Relaxed structures from a DFT study of B on Ge's site in GeO2 (P3121)

They can include metastable forms and reference structures, such as a clean host or a free molecule. Learned potentials proposed many of the starting structures, and made any amorphous part.

A periodic cell (BGe23O48, charge +1), relaxed in r2SCAN with forces of up to 0.53 eV/Å left:
72
Lattice="-4.9875 -8.6387 0 -9.9751 0 0 0 0 -11.3487" pbc="T T T"
Ge -13.493 -6.427 -11.245
Ge -6.17 -1.91 -11.222
O -9.245 -4.662 -10.899
O -1.797 -0.312 -10.864
O -4.166 -4.865 -10.749
O -6.838 -0.378 -10.602
O -8.842 -7.299 -9.96
O -11.272 -2.904 -9.951
O -6.308 -3.102 -9.929
O -13.49 -7.522 -9.83
B -12.636 -8.638 -9.455
Ge -10.227 -4.241 -9.492
Ge -2.823 -0.002 -9.457
Ge -5.236 -4.401 -9.422
O -8.527 -1.101 -9.065
O -6.279 -5.739 -8.957
O -11.3 -5.534 -8.969
O -3.854 -1.342 -8.956
O -11.802 -8.281 -8.319
O -9.137 -3.782 -8.178
O -6.788 -8.33 -8.047
O -4.248 -3.982 -8.017
Ge -11.154 -6.745 -7.692
Ge -8.502 -2.216 -7.669
Ge -3.614 -2.405 -7.557
Ge -6.153 -6.771 -7.529
O -9.494 -7.01 -7.149
O -6.887 -2.579 -7.079
O -1.928 -2.635 -7.097
O -4.489 -7 -7.018
O -9.424 -1.554 -6.303
O -11.949 -6.125 -6.241
O -7.021 -6.043 -6.18
O -4.393 -1.724 -6.127
Ge -8.702 -6.31 -5.724
Ge -3.628 -6.275 -5.657
Ge -1.093 -1.885 -5.731
Ge -6.071 -1.947 -5.647
O -9.319 -4.725 -5.266
O -6.704 -0.368 -5.192
O -1.766 -0.346 -5.191
O -4.206 -4.694 -5.14
O -8.846 -7.34 -4.297
O -6.309 -3.035 -4.272
O -11.207 -2.919 -4.302
O -13.742 -7.305 -4.229
Ge -10.237 -4.304 -3.816
Ge -7.705 -0.005 -3.782
Ge -2.782 -0.003 -3.782
Ge -5.246 -4.341 -3.749
O -6.219 -5.722 -3.26
O -11.303 -5.608 -3.295
O -8.75 -1.345 -3.332
O -3.853 -1.309 -3.27
O -11.687 -8.277 -2.376
O -6.752 -8.296 -2.375
O -9.193 -3.956 -2.429
O -4.316 -3.925 -2.306
Ge -11.064 -6.694 -1.92
Ge -8.615 -2.377 -1.906
Ge -6.076 -6.759 -1.834
Ge -3.712 -2.337 -1.842
O -9.384 -6.918 -1.441
O -2.03 -2.6 -1.384
O -4.439 -7.106 -1.254
O -6.961 -2.534 -1.324
O -11.878 -6.065 -0.487
O -6.917 -6.008 -0.471
O -9.474 -1.657 -0.542
O -4.512 -1.637 -0.421
Ge -8.601 -6.235 -0.011
Ge -1.163 -1.873 -0.031

A periodic cell (BGe23O48, net moment 1 μB), relaxed in HSE06 with forces of up to 0.21 eV/Å left:
72
Lattice="-4.9875 -8.6387 0 -9.9751 0 0 0 0 -11.3487" pbc="T T T"
Ge -13.543 -6.457 -11.297
Ge -8.6 -6.266 -11.342
Ge -6.21 -1.965 -11.269
O -9.232 -4.723 -10.855
O -1.788 -0.379 -10.821
O -4.141 -4.925 -10.712
O -6.948 -0.509 -10.67
O -13.665 -7.672 -10.053
O -8.762 -7.312 -9.951
O -6.242 -3.14 -9.995
O -11.251 -2.982 -9.995
B -8.041 -0.237 -9.882
Ge -10.198 -4.262 -9.482
Ge -7.743 -8.621 -9.428
Ge -5.193 -4.401 -9.437
O -8.653 -1.15 -9.061
O -6.223 -5.694 -8.912
O -11.21 -5.548 -8.895
O -3.782 -1.289 -8.919
O -9.172 -3.768 -8.172
O -11.634 -8.202 -8.05
O -4.246 -3.912 -8.058
O -6.742 -8.254 -8.046
Ge -8.557 -2.212 -7.698
Ge -3.624 -2.37 -7.558
Ge -6.076 -6.735 -7.529
Ge -11.038 -6.601 -7.53
O -9.385 -6.823 -7.057
O -1.976 -2.604 -7.065
O -6.951 -2.509 -7.109
O -4.426 -6.926 -7.023
O -9.461 -1.601 -6.329
O -11.93 -6.039 -6.152
O -4.459 -1.727 -6.171
O -6.892 -6.052 -6.147
Ge -11.062 -1.923 -5.73
Ge -6.116 -1.94 -5.695
Ge -13.58 -6.258 -5.64
Ge -8.54 -6.249 -5.645
O -6.721 -0.4 -5.161
O -1.739 -0.419 -5.15
O -9.173 -4.719 -5.135
O -4.203 -4.72 -5.104
O -11.176 -2.993 -4.355
O -13.714 -7.326 -4.274
O -8.733 -7.34 -4.306
O -6.288 -3.038 -4.35
Ge -12.69 -8.637 -3.779
Ge -10.204 -4.313 -3.792
Ge -5.251 -4.307 -3.77
Ge -2.729 -0.009 -3.776
O -11.229 -5.613 -3.258
O -8.73 -1.309 -3.291
O -6.239 -5.636 -3.247
O -3.803 -1.266 -3.243
O -11.694 -8.234 -2.409
O -6.727 -8.233 -2.405
O -9.253 -3.893 -2.397
O -4.339 -3.846 -2.361
Ge -11.074 -6.693 -1.895
Ge -6.096 -6.702 -1.871
Ge -8.644 -2.35 -1.898
Ge -3.728 -2.305 -1.847
O -4.46 -6.969 -1.359
O -9.429 -6.917 -1.382
O -7.024 -2.583 -1.333
O -2.086 -2.568 -1.349
O -9.535 -1.675 -0.563
O -11.928 -6.118 -0.495
O -6.951 -6.049 -0.499
O -4.589 -1.644 -0.476
Ge -1.187 -1.914 -0.016

A periodic cell (BGe23O48, net moment 1 μB), relaxed in DD-RSH-CAM with forces of up to 0.42 eV/Å left:
72
Lattice="-4.9875 -8.6387 0 -9.9751 0 0 0 0 -11.3487" pbc="T T T"
Ge -13.553 -6.482 -11.302
Ge -8.608 -6.282 -11.34
Ge -6.215 -1.987 -11.278
O -9.231 -4.77 -10.822
O -1.781 -0.425 -10.785
O -4.141 -4.993 -10.668
O -6.944 -0.564 -10.661
O -13.624 -7.706 -10.096
O -8.716 -7.332 -9.978
O -6.187 -3.168 -10.041
O -11.212 -3.01 -10.033
B -8.018 -0.252 -9.892
Ge -10.177 -4.258 -9.484
Ge -7.722 -8.618 -9.426
Ge -5.172 -4.404 -9.436
O -8.623 -1.125 -9.038
O -6.191 -5.659 -8.871
O -11.162 -5.513 -8.853
O -3.739 -1.261 -8.889
O -9.168 -3.714 -8.213
O -11.635 -8.15 -8.068
O -6.741 -8.201 -8.072
O -4.24 -3.862 -8.098
Ge -8.568 -2.188 -7.703
Ge -3.633 -2.352 -7.562
Ge -6.089 -6.713 -7.524
Ge -11.048 -6.573 -7.519
O -7 -2.484 -7.079
O -4.474 -6.901 -6.982
O -9.432 -6.808 -7.015
O -2.018 -2.576 -7.035
O -9.507 -1.619 -6.368
O -11.976 -6.054 -6.18
O -6.937 -6.074 -6.17
O -4.505 -1.75 -6.208
Ge -6.129 -1.958 -5.699
Ge -11.07 -1.936 -5.733
Ge -13.591 -6.274 -5.634
Ge -8.551 -6.27 -5.639
O -9.171 -4.772 -5.096
O -4.206 -4.769 -5.07
O -6.716 -0.452 -5.124
O -1.738 -0.469 -5.118
O -6.251 -3.068 -4.389
O -11.126 -3.02 -4.397
O -13.671 -7.352 -4.303
O -8.692 -7.368 -4.332
Ge -10.185 -4.312 -3.789
Ge -5.237 -4.305 -3.771
Ge -7.681 0 -3.777
Ge -2.709 -0.01 -3.776
O -8.69 -1.281 -3.252
O -11.188 -5.586 -3.224
O -6.196 -5.611 -3.212
O -3.763 -1.239 -3.212
O -11.687 -8.186 -2.444
O -6.724 -8.186 -2.437
O -9.251 -3.843 -2.427
O -4.339 -3.791 -2.4
Ge -11.082 -6.678 -1.894
Ge -6.106 -6.689 -1.871
Ge -8.653 -2.332 -1.895
Ge -3.736 -2.285 -1.85
O -4.505 -6.954 -1.324
O -9.472 -6.895 -1.347
O -7.068 -2.571 -1.303
O -2.128 -2.54 -1.313
O -9.577 -1.695 -0.596
O -11.974 -6.142 -0.53
O -6.993 -6.075 -0.53
O -4.63 -1.662 -0.514
Ge -1.196 -1.927 -0.014

A periodic cell (BGe23O48, net moment 1 μB), relaxed in DD-RSH-CAM with forces of up to 0.22 eV/Å left:
72
Lattice="-4.9875 -8.6387 0 -9.9751 0 0 0 0 -11.3487" pbc="T T T"
Ge -13.564 -6.446 -11.209
O -6.666 -0.475 -10.932
O -9.17 -4.769 -10.786
O -1.743 -0.461 -10.838
O -4.225 -4.926 -10.728
O -8.749 -7.411 -10.051
O -11.198 -3.028 -10.071
O -6.155 -3.077 -10.036
O -13.6 -7.47 -9.84
Ge -10.148 -4.242 -9.475
Ge -2.734 -0.029 -9.498
Ge -5.193 -4.365 -9.431
B -13.027 -8.36 -8.992
O -6.249 -5.586 -8.862
O -11.13 -5.515 -8.892
O -3.725 -1.307 -8.93
O -8.654 -0.921 -8.829
O -6.764 -8.194 -8.154
O -11.948 -8.085 -8.219
O -9.161 -3.624 -8.224
O -4.209 -3.879 -8.109
Ge -11.199 -6.66 -7.626
Ge -6.192 -6.697 -7.555
Ge -3.611 -2.363 -7.575
Ge -8.568 -2.136 -7.613
O -9.628 -7.007 -7.018
O -4.594 -6.937 -6.987
O -6.99 -2.492 -7.04
O -1.99 -2.543 -7.044
O -12.069 -6.039 -6.278
O -7.124 -6.112 -6.243
O -4.482 -1.776 -6.214
O -9.481 -1.662 -6.23
Ge -8.729 -6.361 -5.699
Ge -3.674 -6.305 -5.682
Ge -6.096 -1.974 -5.67
Ge -11.086 -1.933 -5.697
O -9.337 -4.851 -5.166
O -4.292 -4.806 -5.141
O -6.683 -0.46 -5.117
O -1.734 -0.437 -5.133
O -11.185 -3.015 -4.362
O -13.677 -7.372 -4.337
O -8.748 -7.394 -4.329
O -6.213 -3.064 -4.339
Ge -7.694 -8.632 -3.787
Ge -10.234 -4.325 -3.8
Ge -5.209 -4.337 -3.77
Ge -7.672 0 -3.792
O -3.695 -1.288 -3.252
O -11.26 -5.55 -3.176
O -6.141 -5.632 -3.153
O -8.665 -1.284 -3.247
O -11.698 -8.168 -2.454
O -9.199 -3.871 -2.502
O -4.185 -3.876 -2.473
O -6.726 -8.187 -2.439
Ge -11.126 -6.663 -1.869
Ge -8.595 -2.378 -1.928
Ge -3.561 -2.377 -1.936
Ge -6.077 -6.722 -1.822
O -9.498 -6.847 -1.365
O -6.988 -2.632 -1.372
O -1.946 -2.57 -1.409
O -4.511 -7.047 -1.192
O -9.454 -1.764 -0.572
O -4.44 -1.823 -0.564
O -11.994 -6.15 -0.48
O -6.994 -6.1 -0.51
Ge -6.056 -2.061 -0.056
Ge -8.618 -6.289 -0.001
Ge -11.075 -1.948 -0.047

A periodic cell (BGe23O48, charge +1, net moment 2 μB), relaxed in HSE06 with forces of up to 0.41 eV/Å left:
72
Lattice="-4.9875 -8.6387 0 -9.9751 0 0 0 0 -11.3487" pbc="T T T"
Ge -13.479 -6.381 -11.315
Ge -8.589 -6.265 -11.341
Ge -6.161 -2.035 -11.311
O -9.224 -4.713 -10.883
O -1.754 -0.34 -10.816
O -4.071 -4.905 -10.658
O -6.918 -0.583 -10.669
O -8.775 -7.311 -9.954
O -6.234 -3.183 -10.018
O -11.215 -2.924 -10.008
O -13.503 -7.635 -9.919
B -7.946 -0.367 -9.822
Ge -10.178 -4.216 -9.523
Ge -7.757 -8.628 -9.441
Ge -5.185 -4.414 -9.405
O -8.66 -1.189 -9.039
O -6.192 -5.739 -8.928
O -11.245 -5.471 -8.947
O -3.79 -1.306 -8.941
O -11.878 -7.969 -8.322
O -9.166 -3.808 -8.17
O -6.772 -8.273 -8.042
O -4.256 -3.914 -8.027
Ge -11.102 -6.462 -7.552
Ge -3.624 -2.363 -7.559
Ge -8.567 -2.267 -7.65
Ge -6.114 -6.757 -7.517
O -9.504 -6.884 -7.062
O -1.977 -2.602 -7.068
O -6.936 -2.491 -7.115
O -4.466 -6.939 -6.994
O -9.469 -1.618 -6.313
O -6.977 -6.06 -6.179
O -11.995 -6.002 -6.163
O -4.461 -1.708 -6.177
Ge -8.618 -6.278 -5.662
Ge -6.105 -1.947 -5.677
Ge -1.107 -1.917 -5.722
Ge -3.662 -6.249 -5.612
O -9.234 -4.734 -5.172
O -6.742 -0.397 -5.204
O -1.736 -0.395 -5.162
O -4.244 -4.706 -5.096
O -8.762 -7.351 -4.304
O -11.202 -2.98 -4.346
O -6.291 -3.029 -4.322
O -13.705 -7.31 -4.241
Ge -10.22 -4.298 -3.799
Ge -7.691 0 -3.796
Ge -2.725 -0.001 -3.781
Ge -5.251 -4.296 -3.733
O -11.23 -5.61 -3.262
O -8.718 -1.307 -3.303
O -3.782 -1.282 -3.265
O -6.187 -5.659 -3.203
O -11.666 -8.248 -2.432
O -6.722 -8.24 -2.399
O -9.258 -3.885 -2.411
O -4.309 -3.856 -2.334
Ge -11.024 -6.714 -1.933
Ge -8.631 -2.349 -1.913
Ge -3.681 -2.305 -1.864
Ge -6.092 -6.727 -1.831
O -9.39 -6.929 -1.394
O -7.005 -2.609 -1.365
O -2.035 -2.54 -1.37
O -4.48 -7.074 -1.211
O -9.485 -1.647 -0.561
O -11.869 -6.15 -0.503
O -6.935 -6.041 -0.473
O -4.549 -1.66 -0.486
Ge -1.152 -1.865 -0.038

A periodic cell (BGe23O48, charge +1), relaxed in DD-RSH-CAM with forces of up to 0.68 eV/Å left:
72
Lattice="-4.9875 -8.6387 0 -9.9751 0 0 0 0 -11.3487" pbc="T T T"
Ge -13.559 -6.43 -11.333
Ge -8.604 -6.29 -11.347
Ge -6.171 -2.045 -11.323
O -9.232 -4.776 -10.833
O -1.751 -0.426 -10.773
O -4.148 -4.972 -10.658
O -6.911 -0.617 -10.658
O -13.599 -7.688 -10.106
O -8.714 -7.336 -9.984
O -6.192 -3.157 -10.029
O -11.2 -3 -10.027
B -7.929 -0.158 -9.978
Ge -10.201 -4.285 -9.513
Ge -7.716 -8.615 -9.431
Ge -5.183 -4.402 -9.416
O -8.559 -1.147 -9.055
O -6.207 -5.648 -8.855
O -11.174 -5.528 -8.858
O -3.74 -1.256 -8.896
O -9.147 -3.741 -8.248
O -11.656 -8.152 -8.056
O -6.719 -8.205 -8.085
O -4.245 -3.856 -8.088
Ge -3.632 -2.345 -7.571
Ge -6.102 -6.71 -7.511
Ge -11.051 -6.58 -7.514
Ge -8.582 -2.333 -7.528
O -6.976 -2.483 -7.053
O -4.478 -6.909 -6.99
O -9.434 -6.809 -7.018
O -2.016 -2.567 -7.041
O -9.551 -1.588 -6.361
O -11.984 -6.052 -6.185
O -6.953 -6.066 -6.164
O -4.489 -1.732 -6.21
Ge -6.089 -1.94 -5.656
Ge -1.157 -1.923 -5.705
Ge -8.568 -6.258 -5.635
Ge -3.623 -6.276 -5.637
O -4.212 -4.77 -5.078
O -9.194 -4.747 -5.119
O -6.728 -0.449 -5.119
O -1.762 -0.439 -5.119
O -6.242 -3.07 -4.377
O -11.148 -3.01 -4.382
O -13.68 -7.353 -4.304
O -8.712 -7.341 -4.316
Ge -12.679 -8.632 -3.767
Ge -7.717 -8.625 -3.767
Ge -10.198 -4.308 -3.79
Ge -5.231 -4.319 -3.768
O -11.198 -5.585 -3.227
O -6.203 -5.616 -3.214
O -8.695 -1.282 -3.25
O -3.76 -1.248 -3.232
O -11.695 -8.186 -2.432
O -6.737 -8.189 -2.426
O -9.269 -3.844 -2.426
O -4.329 -3.807 -2.396
Ge -11.076 -6.676 -1.902
Ge -6.117 -6.688 -1.873
Ge -8.66 -2.338 -1.898
Ge -3.707 -2.3 -1.878
O -9.47 -6.902 -1.351
O -4.512 -6.954 -1.323
O -7.065 -2.587 -1.323
O -2.102 -2.543 -1.33
O -9.547 -1.703 -0.566
O -11.964 -6.147 -0.523
O -6.988 -6.071 -0.525
O -4.6 -1.678 -0.533
Ge -1.185 -1.925 -0.023
